{"formula": "Cu3Au-type PtCu₃", "case": "biaxially strained by +1% in the (110) plane", "xc": "r2SCAN", "density of states within about 0.2 eV of the Fermi level [states/eV per atom]": 0.421, "energy relative to the unstrained cell [meV/atom]": 2.178, "mean in-plane stress, positive in tension [GPa]": 2.835}
{"formula": "monoclinic VP₄ (vanadium tetraphosphide)", "sg": "#15", "case": "biaxially strained by +0.5% in the (100) plane", "xc": "PET-MAD-S 1.6 (machine-learned potential)", "energy relative to the unstrained cell [meV/atom]": 0.500, "mean in-plane stress, positive in tension [GPa]": 1.037}
{"formula": "wurtzite ZnSe", "sg": "P63mc", "case": "started as wurtzite", "experiment": "volume 22.39 Å³/atom (diffraction)", "xc": "r2SCAN", "volume [Å³/atom]": 22.8}
{"formula": "rhombohedral Cd₂Zn₅Te₇", "sg": "#160", "case": "biaxially strained by -0.5% in the (0001) plane", "xc": "bond-order (force field)", "volume [Å³/atom]": 29.0}